Calculated properties

At the MACE-MPA-0 (machine-learned potential) level, KLaRu2O6 (Amm2) (biaxially strained by +3.6% in the (001) plane) (remark: without LO-TO splitting) shows a top optical phonon of 497 cm-1.
According to DFT-PBE, cuprous telluride (Cu2Te) (Fm-3m) (P = 9 GPa) (remark: without LO-TO splitting) has a top optical phonon of 152 cm-1.
At the GFN1-xTB (tight binding) level, 3R-molybdenum disulphide (R3m) (remark: doubtful: it relaxed to a cell whose proportions differ from the given one's by over 8%; without LO-TO splitting) shows a top optical phonon of 403 cm-1. When MoS2 (P63/mmc) is measured, the highest zone-centre phonon is 470 cm⁻¹ (300 K, infrared reflectivity).
At the DFT-PBEsol level, wurtzite cadmium telluride (P63mc) (remark: without LO-TO splitting) shows a top optical phonon of 144 cm-1. Experimentally, CdTe (F-43m) has a highest zone-centre phonon of 141 cm⁻¹ (Raman scattering).